First-principles data

sodium orthotitanate (P-1), Vac_O^0 (site 3 of 4), 36-atom cell, μ_i = μ_i(pure element) by r2SCAN meta-GGA -> energy of formation 6.06 eV
In4GaN5 (R3m), F_i^0, 30-site supercell by r2SCAN meta-GGA -> theoretical largest gap near E_F 0.209 eV, theoretical HOMO-LUMO energy gap ΔE_HL 0.209 eV; vs observed: Ga0.2In0.8N (alloy, P63mc): band gap = 0.98 eV (film, 10 K, photoluminescence)
EuFCl (P4/nmm), (100) slab, 10.1 Å thin film by PET-OMat-S (machine-learned potential) -> surface energy γ 0.39 J/m²
SrCuO2 (Cmcm), Ru substituting for Cu, 1 in 8 by BLYP (remark: doubtful) -> spin polarization P close to the Fermi level -10.98 %, total spin magnetic moment of the cell 2.603 Bohr magnetons
MgHfAs (Fmmm) by r2SCAN meta-GGA -> cell parameter a 5.847 Å, cell length b 5.863 Å, c lattice constant 14.03 Å, density 7.669 g/cc, average nearest-neighbor distance ⟨d_NN⟩ 2.726 Å, average distance from As to its 9 nearest neighbors 2.878 Å
MoAl5 (R-3c) by HSE06 hybrid DFT -> DOS near E_F (about ±0.4 eV) 0.207 states/eV per atom
TaFe4In (F-43m), In_Fe^0, 24-atom cell, μ_i = μ_i(pure element) by MS-B86bl -> energy of formation 1.94 eV
Hf2NbSe2Te4 (P3m1), Vac_Te^0 (site 4 of 4), 36-site supercell by r²SCAN+D3(BJ) -> average outward movement of the atoms coordinating the defect site -0.047 Å, largest displacement of a host atom 0.080 Å
Sn4S5SeTe2 (Pm), As_S (site 5 of 5), 1 out of 10 by r²SCAN+SOC -> DOS near E_F (about ±0.4 eV) 0.195 states/eV per atom
Be2Zr (P6/mmm), (11-20) slab, 9.5 Å thin film by HISS -> theoretical electronic band gap 0.00 eV
Cs2K2Mg4Sb3As (I4mm) by DFT (PBEsol) -> aggregate compressional wave velocity V_P 3.131 km/s, polycrystalline transverse sound velocity 1.816 km/s, Θ_D (elastic) 187.9 K
Ta4Mo5 (I4/mmm), (110) slab, 20.3 Å thin film by r²SCAN+SOC -> DOS near E_F (about ±0.2 eV) 0.670 states/eV per atom
Mg6TiO8 (Fm-3m) by DFT-LDA -> theoretical largest gap near E_F 3.526 eV, theoretical HOMO-LUMO energy gap ΔE_HL 3.526 eV
CsCdAs (P4/nmm) by DFT-LDA (remark: doubtful: it includes the strain energy of another functional's geometry) -> ΔH_f -0.51 eV atom⁻¹
Sr4Ca4Si3Ge (I4mm) by r2SCAN meta-GGA -> CBM effective mass 0.39 mₑ
Rh2Pt7 (P-31m) by PET-MAD-S 1.6 (machine-learned potential) -> ΔH_f -0.03 eV atom⁻¹